According to LDA, WReSe2Te2 (P-6m2) (remark: doubtful: it includes the strain energy of another functional's geometry) has a ΔH_f of -0.1 eV atom⁻¹.
According to SevenNet-0 (machine-learned potential), Y3ScO6 (P3m1, No. 156) has a ΔH_f of -3.5 eV atom⁻¹.
At the PBEsol+D3 level, KO4I (I41/a) shows a ΔH_f of -0.7 eV atom⁻¹. Measurements on KO4I (I41/a) find a formation enthalpy of -467.2 kJ/mol (298 K).
According to PBE+D3(BJ), SnAs2P2I2 (R3m) has a ΔH_f of 0.1 eV atom⁻¹.
According to r²SCAN, InCuO (C2/c) (remark: doubtful: it includes the strain energy of another functional's geometry) has a ΔH_f of -0.5 eV atom⁻¹.
At the GGA-PBE level, InCrO3 (R3c, No. 161) shows a ΔH_f of -1.7 eV atom⁻¹.
At the PBE+D3(BJ) level, AuBiO2 (P4mm, No. 99) shows a ΔH_f of -0.3 eV atom⁻¹.
According to optB88-vdW, ZnCl2 (C2/m, No. 12) has a ΔH_f of -1.4 eV atom⁻¹. In the lab, ZnCl2 (phase not stated) shows a formation enthalpy of -415.05 kJ/mol, or -1.4339 eV/atom (298.15 K).
According to GGA-PBEsol, IrPdGe2 (P21, No. 4) has a ΔH_f of -0.3 eV atom⁻¹.
At the SevenNet-0 (machine-learned potential) level, MgZn2S2Se (P3m1, No. 156) shows a ΔH_f of -1.0 eV atom⁻¹.
According to GGA-PBEsol, fluorite-type GeO2 has a ΔH_f of -1.1 eV atom⁻¹. In the lab, GeO2 (phase not stated) shows a formation enthalpy of -128.6 kcal/mol, or -1.859 eV/atom (298 K).
At the SevenNet-l3i5 (machine-learned potential) level, Rb2DyCuCl6 (Fm-3m, No. 225) shows a ΔH_f of -1.8 eV atom⁻¹.
At the WC level, TaMoCN (P3m1, No. 156) (remark: doubtful: it includes the strain energy of another functional's geometry) shows a ΔH_f of -0.7 eV atom⁻¹.
According to PET-MAD-S 1.6 (machine-learned potential), InAu2Sb3 (Imm2, No. 44) has a ΔH_f of 0.0 eV atom⁻¹.
According to PBE+D2, MnCl2 (C2/m) (remark: doubtful: it includes the strain energy of another functional's geometry) has a ΔH_f of -1.2 eV atom⁻¹. Experiment gives MnCl2 (R-3m) a formation enthalpy of -482.4 kJ/mol (298 K).
According to r²SCAN, PtSi (Pm-3m, No. 221) has a ΔH_f of -0.1 eV atom⁻¹. Measurements on PtSi (Pnma) find a formation enthalpy of -0.62 eV/atom (298.15 K).
At the GGA-PBEsol level, KAgCl2 (Cm) shows a ΔH_f of -1.1 eV atom⁻¹.
According to PET-OMat-S (machine-learned potential), InBNSb (R3m) has a ΔH_f of 0.1 eV atom⁻¹.
At the GGA-PBE level, KTaO3 (R3m, No. 160) shows a ΔH_f of -2.7 eV atom⁻¹. In the lab, KTaO3 (perovskite, Pm-3m) shows a formation enthalpy of -1408 kJ/mol, or -2.919 eV/atom (powder, calorimetry).
According to SevenNet-0+D3(BJ) (machine-learned potential), In6GaPAs6 (Imm2) has a ΔH_f of -0.2 eV atom⁻¹.
At the r²SCAN level, MgCu2-type ZrZn2 (remark: doubtful: it includes the strain energy of another functional's geometry) shows a ΔH_f of -0.3 eV atom⁻¹. Experimentally, it has a formation enthalpy of -148 kJ/mol (298 K).
According to r²SCAN, cubic BaZrO3 (Pm-3m, No. 221) (remark: doubtful: it includes the strain energy of another functional's geometry) has a ΔH_f of -3.6 eV atom⁻¹. When BaZrO3 (Pm-3m) is measured, the formation enthalpy is -1779.5 kJ/mol (298 K).
According to optB88-vdW, NbWS3Se (P3m1) (remark: doubtful: it includes the strain energy of another functional's geometry) has a ΔH_f of -1.0 eV atom⁻¹.
At the SevenNet-l3i5 (machine-learned potential) level, RhCuAl3 (P-3m1, No. 164) shows a ΔH_f of -0.6 eV atom⁻¹.